Computed values

With DFT (PBEsol), we obtain for rock salt potassium fluoride(001) surface (15.9 Å thin film) a valence band maximum below the vacuum level of 6.06 eV. As measured, KF (Fm-3m) has an ionisation energy of 10.44 eV (photoelectric threshold).
Calculations on La3AlC (space group #221) with DFT (PBE) yield a ρ of 5.374 g/cm3, a ⟨d_NN⟩ of 2.817 angstrom, a unit-cell parameter a of 5.202 angstrom and an average distance d_avg from La to the 2 nearest atoms of 2.601 angstrom.
With DFT (PBEsol), we obtain for an oxygen-for-nitrogen substitution (site 2 of 2) in TaNbN (space group #157) (substituted fraction x = 1/9) a N(E) within ~0.4 eV of E_F of 0.424 states/eV per atom.
Calculations on HfSnO4 (space group #141) with DFT (PBE) (remark: doubtful: the cell is unstable against strain in DFT) yield a single-crystal elastic constant C11 of 277.4 GPa, a single-crystal elastic constant C12 of 98.83 GPa, a single-crystal elastic constant C13 of 120.1 GPa, a single-crystal elastic constant C33 of 372.3 GPa and a single-crystal elastic constant C44 of 54.45 GPa.
Calculations on a neutral tellurium vacancy (site 2 of 6) in BiSb3Te6 (space group #8) (30-atom supercell, elemental reference states) with r2SCAN+D3(BJ) yield an E_form of 1.75 eV.
Calculations on ε-indium monoselenide with PBE+D3(BJ) yield a unit-cell parameter a of 4.032 angstrom, a c of 16.58 angstrom, a ρ of 5.513 g/cm3, a ⟨d_NN⟩ of 2.659 angstrom and a mean layer spacing of 8.291 angstrom. In experiments on it, a = 4.005, c = 16.64 Å (X-ray diffraction). In experiments on InSe (phase not stated), the density is 5.55 g/cm³.
With RPBE, we obtain for a (110) film of LiIrGa2 (about 8 Å thick) an electron work function of 3.90 eV.
Calculations on an iron-for-copper substitution (16-fold site) in AuBe5-type LuCu5 (substituted fraction x = 1/20) with DFT (PBE) yield an energy of substitution of 1.12 eV.
With PBE+D3(BJ), we obtain for ordered Sb2S1.5Te1.5 (space group #8) a m_h* (harmonic average over directions) of 0.254 mₑ.
With DFT (PBE), we obtain for a bismuth-for-selenium substitution (6-fold site) in a sheet of ordered Sb2S0.5SeTe1.5 (substituted fraction x = 1/4) (remark: doubtful) an electron work function of 5.08 eV.
Calculations on titanium(III) oxide(0001) surface (space group #167) (11.5 Å thin film) with DFT (PBE) yield an electron work function of 2.95 eV. As measured, Ti2O3 (R-3c) has a work function of 3.9 eV (single crystal, (10-12) face, UHV cleaved).
With r2SCAN meta-GGA, we obtain for ordered Al0.5In0.5GaO3 (space group #146) a VRH shear modulus G of 96.58 GPa, an isotropic Young's modulus in the Voigt–Reuss–Hill (VRH) scheme of 252.4 GPa, a Γ-point frequency of the computational cell's topmost phonon branch of 689.7 cm^-1, an InGaO3–AlGaO3 mixing energy (R3c endmembers as reference) of 22.42 meV per atom, a polycrystalline Poisson's ratio ν (Hill average) of 0.307 and a longitudinal wave velocity of the polycrystalline aggregate of 7.465 km/s.
With r2SCAN meta-GGA, we obtain for an indium-for-tin substitution in ZrSnSe4 (space group #164) (substituted fraction x = 1/4) (remark: doubtful: the moment doesn't fit the electron count, so bands are partly filled on this k-mesh) a total magnetic moment per cell of 0.847 μB and a maximum spin magnetic moment on a single atom of 0.096 μB.
With r2SCAN meta-GGA, we obtain for Y2BiSb (space group P4/mmm) an incompressibility of 61 GPa.
With HSE06@PBE, we obtain for a nanosheet of ordered SnS0.5Se1.5 (space group #8) (layer count 3) a computed bandgap of 1.37 eV.
Calculations on the (110) surface of Ta2W2TiC5 (space group I4/mmm) (6.6 Å film) with r2SCAN meta-GGA (remark: doubtful: it includes the strain energy of another functional's geometry) yield an E_surf of 1.47 J/m2.
With DFT (PBEsol), we obtain for ordered CdSe0.5Te0.5(11-20) surface (space group #160) (6.7 Å thin film) an E_surf of 0.30 J/m2.
With DFT (PBE), we obtain for a sheet of Hf3Se5Te a valence band maximum below the vacuum level of 5.32 eV.
With PW91, we obtain for SnGe2Te3 (space group #8) a computed min. direct gap of 0.271 eV.
Calculations on HfNb2CN2 (space group #164) with MACE-MPA-0 (machine-learned potential) yield a single-crystal elastic constant C44 of 151.5 GPa.
Calculations on a zinc-for-indium substitution in HgIn (space group #166) (x_Zn = 6.25%) with DFT (PBE) yield a N(E) within ~0.4 eV of E_F of 0.391 states/eV per atom.
With B3LYP, we obtain for La2ScInO6(010) surface (space group #14) (11.7 Å thin film) a computed min. direct gap of 4.614 eV.
With WC, we obtain for TiMoC2(11-20) surface (space group #166) (9.1 Å thin film) an electron work function of 3.93 eV.
Calculations on neutral boron at an interstitial site in L12 PdAu3 (32-atom supercell) with DFT (PBEsol) yield a N(E) within ~0.4 eV of E_F of 0.312 states/eV per atom.